AlHfBi in P4/nmm
functional: r²SCAN
V/N: 23.1 Å³/atom

geikielite (MgTiO3) in R-3, -3% uniaxial strain along [0001]
functional: MS1
V/N: 10.2 Å³/atom
measured: unstrained MgTiO3 (R-3): volume = 10.26 Å³/atom (diffraction)

orthorhombic Zn₄BeSeTe₄ in No. 44, +1% biaxial strain in the (100) plane
functional: r²SCAN
V/N: 26.5 Å³/atom

orthorhombic BiFe₂SbO₈ in No. 71
functional: r²SCAN
remark: not the ground state
V/N: 11.6 Å³/atom